Computed values

Experiment gives InP (F-43m) a work function of 4.65 eV ((110) face). r2SCAN gives the (110) surface of rock salt indium(III) phosphide a work function of 4.6 eV. r2SCAN gives the (210) surface of Fe3Si (triiron silicide) (space group Fm-3m) a work function of 4.3 eV. r2SCAN gives the (001) surface of Hf3CuSi3 (space group C2/m) a work function of 4.8 eV. r2SCAN predicts that the (10-1) surface of Fe13Ge2 (space group C2/m) has a work function of 4.2 eV.